Formula, Symmetry, Method, Result, experimental value
CoP4O12, P21, r²SCAN+U shifted to the HSE06 gap, real part of the refractive index for E ∥ b at 589 nm 0.96; index of refraction at 589 nm along a principal axis tilted 16° from a 1.76; index of refraction at 589 nm for light polarized 26° from the c-axis 1.80, -
Rb2CeUN4, P2/m, r²SCAN + spin-orbit coupling, spin splitting ΔEVB 0.00 meV; linear-in-k valence-band spin-splitting parameter 0.00 eV Å; spin splitting of the conduction band 0.00 meV; conduction-band spin-splitting coefficient α 0.00 eV Å, -
silver lead bismuth selenide AgPbBiSe3, P2_1/m, r²SCAN+rVV10, magnitude of the Bi quadrupole coupling constant 38.4 MHz; highest nuclear quadrupole resonance frequency of bismuth 6.31 MHz, -
Co-Pd-Cu compound CoPd6Cu, Fm-3m, DFT-r2SCAN, nearest-neighbour Co–Pd distance 2.72 angstrom; nearest-neighbour Pd–Cu distance 2.72 angstrom, -
strontium aluminum zirconium oxide Sr3Al2ZrO8, P-3m1, r²SCAN + spin-orbit coupling, spin splitting ΔEVB 0.00 meV; linear-in-k valence-band spin-splitting parameter 0.00 eV Å; spin splitting of the conduction band 0.00 meV; conduction-band spin-splitting coefficient α 0.00 eV Å, -
Ta-Pd-Sn compound TaPd15Sn4, P4/mmm, DFT-r2SCAN, "abs. cross section per particle volume (small sphere in water, 400–700 nm) 13 μm²/μm³; abs. cross section per particle volume (small sphere in water, 700–1350 nm) 2.5 μm²/μm³", -
PrFe4As12, Im-3, DFT-r2SCAN, formation energy from the elements -0.3 eV per atom, -
BaBiBO4 (barium bismuth oxyborate), P2_1/m, DFT-r2SCAN, 5p orbital population per Ba atom (occupied states) 5.9; centre of gravity of the occupied Ba 5p states with respect to the top of the valence band -11.05 eV; 6s orbital population per Bi atom (occupied states) 1.7; centre of gravity of the occupied Bi 6s states with respect to the top of the valence band -8.46 eV; 6p orbital population per Bi atom (occupied states) 1.5; centre of gravity of the occupied Bi 6p states with respect to the top of the valence band -3.44 eV, -
NaBaSeF, P4/nmm, r²SCAN + spin-orbit coupling, spin splitting ΔEVB 0.00 meV; linear-in-k valence-band spin-splitting parameter 0.00 eV Å; spin splitting of the conduction band 0.00 meV; conduction-band spin-splitting coefficient α 0.00 eV Å, -
platinum niobium germanide Pt2NbGe, Pmma, DFT-r2SCAN, magnitude of the Ge quadrupole coupling constant 45.3 MHz; highest nuclear quadrupole resonance frequency of germanium 7.51 MHz, -
RbBa2P5O15, Pc, DFT-r2SCAN, average volume per atom 15 Å³ per atom, "volume 14.94 Å³/atom (173 K, diffraction)"
yttrium copper aluminum silicide Y2Cu4AlSi3, P-4m2, DFT-r2SCAN, imaginary part of the interband dielectric function at 3 eV 14; imaginary part of the interband dielectric function at 5 eV 9.2, -